DFT results

Within r2SCAN, W4ReMo3Sn4 [Amm2, no. 38] is found to have an atomic volume of 18.5 A^3/atom.
Within SCAN+rVV10, NbSn2S2Se4 [P3m1, no. 156] (biaxial ε∥ = +1.2%, (0001) plane) is found to have an atomic volume of 23.8 A^3/atom.
C2H7ClN4O4Te [P-1] was studied in MACE-MPA-0+D3(BJ) (machine-learned potential), where its atomic volume equals 12.0 A^3/atom.
Y2Sn3Si2 [C2/m, no. 12] was studied in r2SCAN, where its atomic volume equals 23.5 A^3/atom.
Measurements on Cu2ZnGeSe4 (I-42m) find a volume of 21.73 Å³/atom (diffraction). stannite Cu2ZnGeSe4 [I-42m, no. 121] was studied in HSE06, where its atomic volume equals 22.1 A^3/atom.
Within PET-OMat-S (machine-learned potential), LaScPtFeZn4 [Amm2, no. 38] is found to have an atomic volume of 18.5 A^3/atom.
Within r2SCAN, Ta6MoW4Cu [Imm2, no. 44] is found to have an atomic volume of 16.5 A^3/atom.
Within SCAN+rVV10, Y2AuZn [Fm-3m, no. 225] is found to have an atomic volume of 22.3 A^3/atom.